Q: What does r²SCAN shifted to the HSE06 gap give for Ag2TaNbO6 in P2_12_12?
A: The real part of the refractive index for E ∥ a at 589 nm is 2.39, the n (E ∥ b, λ = 589 nm) is 2.45 and the refractive index for 589 nm light polarised parallel to the c-axis is 2.44.

Task: estimate the r²SCAN+rVV10 result for Nb5S2 in I4/mmm.
Answer: mean atoms-in-molecules (AIM) basin volume for Nb 16.5 Å3 and mean atoms-in-molecules (AIM) basin volume for S 18.8 Å3

Task: estimate the r²SCAN result for YV2Ga4 in I4/mmm.
Answer: electric field gradient Vzz at Ga -5.90 ×10²¹ V/m², EFG asymmetry (Ga) 0.02, absolute value of the nuclear quadrupole coupling constant of gallium 24.4 MHz and highest-frequency Ga NQR line 12.2 MHz

Task: estimate the r²SCAN result for Cs2TlMg2F7 in I4/mmm.
Answer: electron band mass 0.74 mₑ

Task: estimate the r²SCAN result for Sn3(PO4)F3 in R3.
Answer: electron band mass 1.30 mₑ

Task: estimate the r²SCAN result for Ti2Mo4Si5 in Ibam.
Answer: titanium 3d occupation number per atom 2.9, barycentre of the filled part of the Ti 3d band referenced to the Fermi energy -2.18 eV, molybdenum 4d occupation number per atom 5.5, barycentre of the filled part of the Mo 4d band referenced to the Fermi energy -3.04 eV, silicon 3p occupation number per atom 2.8 and barycentre of the filled part of the Si 3p band referenced to the Fermi energy -4.17 eV

Q: What does r²SCAN+U give for Mg3FeAl12Si4O24(BO3)4 in Pm?
A: The electric field gradient Vzz at Fe is 18.4 ×10²¹ V/m² and the EFG asymmetry (Fe) is 0.03.

Task: estimate the r²SCAN shifted to the HSE06 gap result for Pb6B10O21 in P-1.
Answer: E_onset (direct absorption, α = 1/μm) 4.86 eV, calculated absorption edge offset above Eg 0.51 eV, E_onset (direct absorption, α = 10/μm) 5.34 eV, direct absorption coefficient at 589 nm 0.00 per μm and ideal PCE at 0.5 μm absorber thickness (direct transitions only) 0.0 %

Q: What does r²SCAN give for AgInF4 in Cmmm?
A: The fluorine 2p occupation number per atom is 5.6 and the mean energy of the filled fluorine 2p states measured from the valence band edge is -4.25 eV.

Q: What does r²SCAN give for Mg3ZrAg2 in P4/mmm?
A: The C11 is 107 GPa, the C12 is 48.0 GPa, the C13 is 57.1 GPa, the C33 is 92.1 GPa, the C44 is 60.5 GPa and the C66 is 34.7 GPa.

Q: What does r²SCAN give for PuCoSbH in P3m1?
A: The E_form is -0.54 eV/atom.

Q: What does r²SCAN+rVV10 give for C5H9ClI5N5O in P-1?
A: The mean atoms-in-molecules (AIM) basin volume for C is 7.4 Å3, the mean atoms-in-molecules (AIM) basin volume for H is 3.2 Å3, the mean atoms-in-molecules (AIM) basin volume for O is 18.8 Å3, the mean atoms-in-molecules (AIM) basin volume for N is 15.0 Å3, the mean atoms-in-molecules (AIM) basin volume for I is 45.7 Å3 and the mean atoms-in-molecules (AIM) basin volume for Cl is 36.1 Å3.

Q: What does r²SCAN shifted to the HSE06 gap give for Na2NiH6 in Fm-3m?
A: The long-wavelength refractive index is 1.81, the optical permittivity ε_opt is 3.27, the refractive index n (λ = 589 nm) is 1.86, the Abbe number (νd) is 23, the E_onset (direct absorption, α = 1/μm) is 5.20 eV and the calculated absorption edge offset above Eg is 1.09 eV.

Task: estimate the HSE result for bismuth tantalate (BiTaO4) in I4_1/a.
Answer: calculated Eg^dir 4.80 eV, calculated band-gap energy (incl. SOC) 3.93 eV and calculated direct band gap with SOC 4.15 eV
Experimentally, BiTaO4 (P-1) has a band gap of 2.77 eV (powder, UV-visible diffuse reflectance). Experimentally, BiTaO4 (phase not stated) has a band gap of 2.7 eV.

Task: estimate the r²SCAN result for Y2FeAuC in P4/mmm.
Answer: C11 215 GPa, C12 47.7 GPa, C13 47.4 GPa, C33 278 GPa, C44 42.3 GPa and C66 43.4 GPa

Task: estimate the r²SCAN+U+rVV10 result for PbCd2MnCl8 in P2/m.
Answer: E_form -1.39 eV/atom

Q: What does r²SCAN give for CaNi2Ge in P6_3/mmc?
A: The nickel 3d occupation number per atom is 9.0, the barycentre of the filled part of the Ni 3d band referenced to the Fermi energy is -1.90 eV, the germanium 4s occupation number per atom is 1.5, the barycentre of the filled part of the Ge 4s band referenced to the Fermi energy is -9.49 eV, the germanium 4p occupation number per atom is 3.6 and the barycentre of the filled part of the Ge 4p band referenced to the Fermi energy is -3.57 eV.

Q: What does r²SCAN shifted to the HSE06 gap give for CuCoSnS4 in Imma?
A: The calculated absorption edge offset above Eg is 0.10 eV, the E_onset (direct absorption, α = 10/μm) is 1.74 eV, the direct absorption coefficient at 589 nm is 27 per μm and the ideal PCE at 0.5 μm absorber thickness (direct transitions only) is 29.7 %.

Q: What does r²SCAN give for YCu3Se3 in R-3?
A: The E_form is -0.87 eV/atom.

Task: estimate the r²SCAN result for Ni9AlGe2 in P4/mmm.
Answer: absorption cross section per particle volume (C_abs/V) for a small sphere immersed in water, 400 to 700 nm 17 μm²/μm³ and absorption cross section per particle volume (C_abs/V) for a small sphere immersed in water, 700 to 1350 nm 2.5 μm²/μm³

Task: estimate the r²SCAN+rVV10 result for C12H12N4O3 in P-1.
Answer: energy separation between the two highest valence bands 0.09 eV

Q: What does r²SCAN give for Ba2Pt4Ge3Bi in P-4m2?
A: The atomic volume is 22.2 Å3/atom.

Q: What does r²SCAN give for Mn6Ga2C in P4/mmm?
A: The minimum manganese–carbon bond distance d_min is 1.96 Å, the dNN(Mn–Mn) is 2.70 Å and the minimum manganese–gallium bond distance d_min is 2.73 Å.

Q: What does r²SCAN+rVV10 give for InSiTe3 in P-31m?
A: The electric field gradient Vzz at Te is 31.5 ×10²¹ V/m² and the EFG asymmetry (Te) is 0.01.